Computed values

Compound, Symmetry, Functional, Cell volume per atom [Å³/atom], expt.
TaNbS4, P2/m, optB88-vdW, 20, -
Co₃Al₂Fe, P-3m1, EAM (force field), 12, -
dhcp Al, -, rSCAN, 16, Al (Fm-3m): volume 16.60 Å³/atom (diffraction)
Cs₂NaLiSiO₄, P1, PBE, 18, -
AlB3N4, Cm, PBE+D3(BJ), 7, -
Fe2P-type Pt₂Ge, P-62m, SevenNet-l3i5 (machine-learned potential), 16, -
AuCu₂AsSeS₃, Cm, PBE, 21, -
Zn₆Se₂STe₃, P31m, LDA, 24, -
B2 NiMn, Pm-3m, PBEsol, 12, volume 13.23 Å³/atom (diffraction)
ordered Hg₀.₅Zn₀.₅S₀.₅Se₀.₅, P3m1, Stillinger-Weber (force field), 24, -
HfSnS₄, Imma, r2SCAN, 23, -
ordered Zr₀.₅Ti₀.₅O₂, I4₁/a, PBE, 11, -
PbSb₂O₆, P-31m, r2SCAN, 15, volume 14.54 Å³/atom (diffraction)
Bi₂Te₃, R-3m, PBE+D3(BJ), 34, volume 33.95 Å³/atom (diffraction)
half-Heusler LuPtBi, -, PBE, 25, -
Sb₂Se₂Te, R3m, MACE-MPA-0+D3(BJ) (machine-learned potential), 28, volume 28.79 Å³/atom (diffraction)
zinc-blende GaAs, -, PBEsol, 23, volume 22.59 Å³/atom (diffraction)
ordered Mg₀.₅Zn₀.₅CuO₂, Pmmm, LDA, 9, -
Hg₃Mg₃Se₅S, P31m, MACE-MPA-0 (machine-learned potential), 28, -
Pb2SeSO6, Pm, MACE-MPA-0 (machine-learned potential), 16, -
LiGaS₂, I-42d, PW91, 20, LiGaS2 (Pna21): volume 20.01 Å³/atom (diffraction)
InAl₂Sb₃, P3m1, PBE, 32, -
BAs, P-6m2, rev-vdW-DF2, 18, BAs (F-43m): volume 13.63 Å³/atom (diffraction)
NbTiN₂, P3m1, PET-MAD-S 1.6 (machine-learned potential), 12, -
ordered In₀.₅Ga₀.₂₅Al₀.₂₅Sb, Pmm2, MACE-MPA-0 (machine-learned potential), 33, -
ZrSnSe₄, P2/m, PBE+D3(BJ), 25, -
WP2, C2/m, MACE-MPA-0 (machine-learned potential), 15, volume 14.60 Å³/atom (diffraction)
LaPd₂Ge₂, I4/mmm, PET-OMAD-S (machine-learned potential), 19, -
GaB₂N₃, Imm2, PET-OMat-S (machine-learned potential), 8, -
zinc-blende InSb, -, PET-OMAD-S (machine-learned potential), 35, volume 34.12 Å³/atom (diffraction)
AlIn₅PNAs₃Sb, P1, r2SCAN, 25, -
Ba₄Pd₈PN₃Sb₄, I4mm, PBEsol, 21, -